{"compound": "Sr2CrPbO6", "space_group": "Fm-3m", "method": "LDA+U", "remark": "doubtful: the smearing may have much effect on the result", "net spin moment [μB per atom]": 0.21}
{"compound": "SnGa2Co6Mn3", "space_group": "P-3m1, trigonal", "system": "uniaxially strained by -3.6% along [0001]", "method": "GGA-PBE", "net spin moment [μB per atom]": 1.10}
{"compound": "ordered Mg0.5Cd0.5SnO3", "space_group": "R3, rhombohedral", "method": "rSCAN", "hole conductivity effective mass (directional harmonic mean) [mₑ]": 2.156}
{"compound": "Zn3Hg3S5Se", "space_group": "P3m1, trigonal", "system": "ε_biax = -2% in the (0001) plane", "method": "Stillinger-Weber (force field)", "volume [Å3/atom]": 22.3}
{"compound": "Zr5C2N3", "space_group": "C2/m", "system": "+5.4% shear strain between [010] and [100]", "method": "SevenNet-0 (machine-learned potential)", "strain energy [meV/atom]": 16.35, "τ [GPa]": 7.714}
{"compound": "MgCd2S3", "space_group": "P3m1", "method": "LDA", "ΔHf [eV atom⁻¹]": -0.97}
{"compound": "SrFe2Ge2O8", "space_group": "P-3", "method": "r²SCAN", "net spin moment [μB per atom]": 0.00}
{"compound": "ordered InP0.5As0.5", "space_group": "Pmm2, orthorhombic", "method": "HSE", "computed bandgap energy [eV]": 0.94}
{"compound": "CuAsO2", "space_group": "P21/m", "system": "at 4 GPa", "method": "GGA-PBE", "computed bandgap energy [eV]": 1.26}
{"compound": "WVN2", "space_group": "Pmm2, orthorhombic", "system": "uniaxially strained by -2.4% along [001]", "method": "PET-OMat-S (machine-learned potential)", "strain energy [meV/atom]": 9.735, "stress along the uniaxial loading direction (positive for tension) [GPa]": -13.87}
{"compound": "GaNi2LaSi", "space_group": "I4mm, tetragonal", "method": "PET-OMat-S (machine-learned potential)", "B0 [GPa]": 101}
{"compound": "scheelite-type VYO4", "space_group": "I41/a, tetragonal", "method": "GGA-PBEsol", "volume [Å3/atom]": 11.6, "observed": "VYO4 (I41/amd): volume = 13.28 Å³/atom (diffraction)"}
{"compound": "ordered SrZr0.5Ti0.5S3", "space_group": "P-3m1, trigonal", "method": "SevenNet-0 (machine-learned potential)", "lowest ω_opt(Γ) (< 0 if imaginary) [cm-1]": -103.8}
{"compound": "Y3ScSi6N8O6", "space_group": "Cm", "system": "-0.5% uniaxial strain along [100]", "method": "GGA-PBEsol", "volume [Å3/atom]": 11.5}
{"compound": "antiferrodistortive TiSrO3", "method": "HSE", "computed bandgap energy [eV]": 3.28, "observed": "band gap = 3.26 eV (perovskite, single crystal, 3 K, optical absorption)"}
{"compound": "zincblende ZnTe", "system": "uniaxially strained by +1.6% along [001]", "method": "PBE0", "computed bandgap energy [eV]": 2.44, "observed": "unstrained ZnTe (F-43m): band gap = 2.26 eV"}
{"compound": "moganite (SiO2)", "method": "SevenNet-l3i5 (machine-learned potential)", "volume [Å3/atom]": 13.9, "observed": "volume = 12.67 Å³/atom (298 K, diffraction)"}
{"compound": "TaW2Si3", "space_group": "Cm, monoclinic", "method": "r²SCAN", "D_calc [g/cm³]": 11.80, "average nearest-neighbor distance [Å]": 2.539, "unit cell dimension a [Å]": 9.028, "unit cell dimension b [Å]": 3.311, "c lattice constant [Å]": 6.138, "angle between the a and c axes of the conventional cell [deg]": 104.0}
{"compound": "CoRb2F5", "space_group": "C2/m, monoclinic", "method": "PBE+U", "unit cell dimension a [Å]": 13.65, "unit cell dimension b [Å]": 5.993, "c lattice constant [Å]": 7.621, "angle between the a and c axes of the conventional cell [deg]": 117.3}
{"compound": "HCoSe2", "space_group": "Cmcm", "method": "PET-OMat-S (machine-learned potential)", "lowest ω_opt(Γ) (< 0 if imaginary) [cm-1]": -557.1}
{"compound": "Al3BAs4", "space_group": "P-43m, cubic", "method": "PBE+D4", "B0 [GPa]": 81}
{"compound": "NbVN2", "space_group": "P4/mmm, tetragonal", "method": "SevenNet-l3i5 (machine-learned potential)", "volume [Å3/atom]": 10.1}
{"compound": "ReMo2S6", "space_group": "P3m1, trigonal", "system": "pressure: 2 GPa", "method": "PBE+D3(BJ)", "density of states N(E) averaged over approximately EF ± 0.2 eV [states/eV per atom]": 0.406, "near-EF spin polarization [%]": 9.03}
{"compound": "NiFeB2", "space_group": "Amm2, orthorhombic", "system": "+2.25% shear deformation between [001] and [010]", "method": "vdW-DF2", "computed bandgap energy [eV]": 0.00}
{"compound": "half-Heusler NiHfSi", "system": "biaxially strained by +3% in the (001) plane, cell otherwise fixed", "method": "r²SCAN", "remark": "doubtful", "average electron effective mass [mₑ]": 0.77}
{"compound": "ordered Ge0.75Si0.25", "space_group": "C2/m, monoclinic", "system": "ε_biax = -3% in the (001) plane", "method": "PET-MAD-S 1.6 (machine-learned potential)", "volume [Å3/atom]": 21.3}
{"compound": "ordered InTe0.25Se0.25S0.5", "space_group": "P3m1, trigonal", "method": "PBE+D3(BJ)", "unit cell dimension a [Å]": 4.036, "c lattice constant [Å]": 16.49, "D_calc [g/cm³]": 5.211, "average nearest-neighbor distance [Å]": 2.650}
{"compound": "ordered AlP0.5Sb0.5", "space_group": "P4/mmm, tetragonal", "method": "GGA-PBEsol", "volume [Å3/atom]": 19.8}
{"compound": "PtNi4Ge3", "space_group": "Pm, monoclinic", "method": "GGA-PBE", "computed bandgap energy [eV]": 0.00}
{"compound": "ZnCoNbY", "space_group": "Amm2, orthorhombic", "method": "GGA-PBE", "D_calc [g/cm³]": 6.972, "average nearest-neighbor distance [Å]": 2.615, "unit cell dimension a [Å]": 3.929, "unit cell dimension b [Å]": 3.390, "c lattice constant [Å]": 10.95, "average distance from the Co site to its 5 nearest neighbors [Å]": 2.602}
{"compound": "AlInZnO4", "space_group": "Imma, orthorhombic", "method": "MACE-MPA-0 (machine-learned potential)", "volume [Å3/atom]": 11.5}
{"compound": "MoTaSe4", "space_group": "Pmmn, orthorhombic", "system": "ε_biax = +1.5% in the (010) plane", "method": "PBE+D3(BJ)", "remark": "doubtful", "density of states N(E) averaged over approximately EF ± 0.4 eV [states/eV per atom]": 0.475}